{"formula": "Ca4Sb2Te", "sg": "I-42d, No. 122", "xc": "r2SCAN meta-GGA", "V/N [Å³/atom]": 30}
{"formula": "Tl2CrO4", "sg": "Pnma, No. 62", "xc": "r2SCAN+rVV10", "V/N [Å³/atom]": 17, "experiment": "volume 17.91 Å³/atom (diffraction)"}
{"formula": "Hf2AlN MAX phase", "sg": "P63/mmc", "xc": "r2SCANh", "V/N [Å³/atom]": 16}
{"formula": "Ga2GeTe", "sg": "I-42d, No. 122", "xc": "DFT (PBEsol)", "V/N [Å³/atom]": 26}
{"formula": "Ni2SiO4", "sg": "Pnma, No. 62", "xc": "r2SCAN meta-GGA", "V/N [Å³/atom]": 10, "experiment": "volume 10.10 Å³/atom (298 K, diffraction)"}
{"formula": "Sc2Fe", "sg": "I4/mmm, No. 139", "case": "without spin polarization", "xc": "r2SCAN meta-GGA", "V/N [Å³/atom]": 19}
{"formula": "Mg3Hg12RuS16", "sg": "Fmm2, No. 42", "xc": "r2SCAN+rVV10", "V/N [Å³/atom]": 24}
{"formula": "Rb2ErCl5", "sg": "Pnma, No. 62", "xc": "r2SCAN+rVV10", "V/N [Å³/atom]": 30}
{"formula": "CuIn2Se3Br", "sg": "Cm, No. 8", "xc": "r2SCAN meta-GGA", "V/N [Å³/atom]": 28}
{"formula": "CaSn3", "sg": "Pm-3m, No. 221", "xc": "r2SCAN+rVV10", "V/N [Å³/atom]": 26, "experiment": "volume 26.49 Å³/atom (diffraction)"}
{"formula": "AgBSe2", "sg": "I-42d, No. 122", "xc": "r2SCANh", "V/N [Å³/atom]": 19}
{"formula": "ZrCuSi", "sg": "Pnma, No. 62", "xc": "r2SCAN meta-GGA", "V/N [Å³/atom]": 15}
{"formula": "IrZn", "sg": "P-6m2, No. 187", "xc": "r2SCAN meta-GGA", "V/N [Å³/atom]": 14}
{"formula": "PbMn2F6", "sg": "Pnma", "xc": "r2SCAN+U", "V/N [Å³/atom]": 15}
{"formula": "MgNiIn4", "sg": "I4/mcm, No. 140", "xc": "r2SCAN meta-GGA", "V/N [Å³/atom]": 21}
{"formula": "Hf2ReOs", "sg": "Fm-3m, No. 225", "xc": "r2SCAN meta-GGA", "V/N [Å³/atom]": 17}